{"formula": "KRbO2", "sg": "Aem2", "case": "(1,1) superlattice", "xc": "PBEsol+D3(BJ)", "calculated band gap [eV]": 2.29}
{"formula": "FrCsPtH2", "sg": "I4mm", "case": "3 + 3 superlattice", "xc": "HSE06", "volume [Å³/atom]": 27.7}
{"formula": "Ni8N", "sg": "Fm-3m", "xc": "r2SCAN", "density of states within about 0.4 eV of the Fermi level [states/eV per atom]": 1.179, "spin polarisation near the Fermi level [%]": -52.67, "largest spin moment on one atom [μB]": 0.795}
{"formula": "Mo2V4MnTi", "sg": "Pmmn", "case": "(2,2) superlattice", "xc": "r2SCAN", "density of states within about 0.4 eV of the Fermi level [states/eV per atom]": 1.020}
{"formula": "hcp aluminum", "xc": "r2SCAN", "bulk modulus [GPa]": 89, "lab value": "Al (Fm-3m): bulk modulus = 70 GPa (approximate)"}
{"formula": "Sc6BC", "sg": "P2/m", "case": "(1,1) superlattice", "xc": "PET-OMat-S (machine-learned potential)", "volume [Å³/atom]": 20.5}
{"formula": "SrMg2Au", "sg": "Cmcm", "xc": "PET-MAD-S 1.6 (machine-learned potential)", "bulk modulus [GPa]": 38}
{"formula": "Zn2Au3Ta", "sg": "P4/mmm", "xc": "r2SCAN", "volume [Å³/atom]": 16.2}
{"formula": "MgYCuAsP", "sg": "P3m1", "case": "1 + 1 superlattice", "xc": "MS-B86bl", "hole mass (harmonic mean over directions) [m_e]": 0.294}
{"formula": "Zn2CoMn", "sg": "P4/mmm", "xc": "LDA", "remark": "doubtful: it includes the strain energy of another functional's geometry", "formation energy [eV/atom]": 0.06}
{"formula": "PtTiSi", "sg": "Pnma", "xc": "PET-OMat-S (machine-learned potential)", "volume [Å³/atom]": 15.0}
{"formula": "RhTi2", "sg": "C2/m", "xc": "r2SCAN", "density of states within about 0.4 eV of the Fermi level [states/eV per atom]": 0.930}
{"formula": "Ta2Cu3Ni3", "sg": "P-6m2", "xc": "r2SCAN", "formation energy [eV/atom]": -0.03}
{"formula": "CaNaSb", "sg": "F-43m", "xc": "r2SCAN", "electron effective mass [m_e]": 0.54}
{"formula": "Sc4As2BiSb", "sg": "R-3m", "case": "(2,2) superlattice", "xc": "PET-OMat-S (machine-learned potential)", "volume [Å³/atom]": 23.4}
{"formula": "BiSmO2Br2", "sg": "P4mm", "case": "(1,1) superlattice", "xc": "r2SCAN+D3(BJ)", "magnetic moment [μB/atom]": 0.83}
{"formula": "AgCu", "sg": "R-3m", "xc": "r2SCAN", "density of states within about 0.4 eV of the Fermi level [states/eV per atom]": 0.273}
{"formula": "PtNiCoFe", "sg": "Pmm2", "case": "(1,1) superlattice", "xc": "EAM (force field)", "volume [Å³/atom]": 11.7}
{"formula": "NbAs", "sg": "I41md", "xc": "PBEsol", "bulk modulus [GPa]": 177, "lab value": "bulk modulus = 180 GPa (tetragonal, high-pressure XRD)"}
{"formula": "fluorite-type platinum dialuminide", "sg": "Fm-3m", "xc": "LDA", "volume [Å³/atom]": 16.7, "lab value": "volume = 17.20 Å³/atom (diffraction)"}
{"formula": "RbBrCl2", "sg": "R-3m", "xc": "HSE06", "volume [Å³/atom]": 32.2}
{"formula": "Ga6Ba2SiGe", "sg": "Aem2", "case": "(2,2) superlattice", "xc": "r2SCAN", "density [g/cm³]": 5.918, "mean distance to the nearest neighbour [Å]": 2.766, "lattice constant a [Å]": 13.18, "lattice constant b [Å]": 6.606, "lattice constant c [Å]": 10.23, "mean distance from Si to its 5 nearest neighbours [Å]": 2.616}
{"formula": "ZnRuPt3", "sg": "P2/m", "case": "1 + 1 superlattice", "xc": "SevenNet-0 (machine-learned potential)", "formation energy [eV/atom]": -0.07}
{"formula": "Ca2SiGeO6", "sg": "Fm-3m", "case": "(1,1) superlattice", "xc": "HSE06", "volume [Å³/atom]": 9.7}